Cs1 Li1 O4 S1 (space group Pnma); r2SCAN0; calculated band gap: 8.34 eV
Mo3 O8 Zn2 (space group P6₃mc); PBE+D3; calculated band gap: 1.68 eV [measured: band gap 1.9 eV]
B3 Cd4 Gd1 O10 (space group Cm); LAK; calculated band gap: 2.62 eV
Cl1 O8 Pb2 Se2 V1 (space group P2₁), using the r²SCAN-relaxed structure; DD-RSH-CAM with spin-orbit coupling; calculated band gap: 3.50 eV [measured: Cl1 O8 Pb2 Se2 V1 (monoclinic): band gap 2.41 eV]
Cd1 Cs1 In1 Te3 (space group C2/c), based on the r²SCAN-rVV10 crystal structure; r2SCANh; calculated band gap: 2.25 eV [measured: band gap 1.78 eV (monoclinic)]
diamond-cubic Ge; r2SCAN-L; calculated band gap: 0.00 eV
rock-salt TmAs (space group Fm3̄m); HSE06 hybrid DFT (remark: 4f levels left out); calculated band gap: 0.00 eV
I2 O6 Pd1 (space group Pbca), based on the r²SCAN-rVV10 crystal structure; B3LYP; calculated band gap: 3.14 eV
zinc-blende InP (space group F-43m), on the r2SCAN+rVV10 structure; QSGW with the vertex; calculated band gap: 1.45 eV [measured: band gap 1.41 eV]
B1 Bi3 O9 Te1 (space group P6₃); HSE06+D3; calculated band gap: 4.06 eV
cubic Sc₂O₃ (space group Ia3̄), using the r²SCAN-relaxed structure; DD-RSH-CAM; calculated band gap: 7.23 eV [measured: band gap 6.0 eV (cubic)]
MgNb2O6 (space group Pbcn); r2SCANh; calculated band gap: 5.02 eV [measured: optical gap 4.2 eV (single crystal, 15 K, optical absorption edge)]